DFT results

lithiowodginite (LiO$_{8}$Ta$_{3}$) | r2SCANh, of the electrons alone, at long wavelengths | birefringence Δn: 0.111 | optical refractive index: 2.120
Ba$_{2}$O$_{5}$Se in C2/m | r2SCAN0, of the electrons alone, at long wavelengths | birefringence Δn: 0.032 | optical refractive index: 1.679
Al$_{2}$Mg$_{2}$N$_{4}$Sr in Cm | r2SCANh, of the electrons alone, at long wavelengths | birefringence Δn: 0.058 | optical refractive index: 2.148
KNaO$_{3}$Ti in C2/c | HSE06, of the electrons alone, at long wavelengths | birefringence Δn: 0.199 | optical refractive index: 1.718
Cu$_{2}$MgSe$_{3}$SiTe in Cm | r2SCAN, of the electrons alone, at long wavelengths | birefringence Δn: 0.164 | optical refractive index: 2.782
Be$_{4}$CdTe$_{5}$ in I-4m2 | HSEsol, of the electrons alone, at long wavelengths | birefringence Δn: 0.036 | optical refractive index: 2.648
Ge$_{3}$Mg$_{2}$O$_{8}$ in C2/m | r2SCAN, of the electrons alone, at long wavelengths | birefringence Δn: 0.146 | optical refractive index: 1.815
F$_{6}$Na$_{3}$Ti in P2$_{1}$/c | HSE06, on the structure from r2SCAN+U, of the electrons alone, at long wavelengths | birefringence Δn: 0.007 | optical refractive index: 1.400; vs measured: refractive index = 1.387 (powder, at 589 nm, greatest principal value, optical microscopy)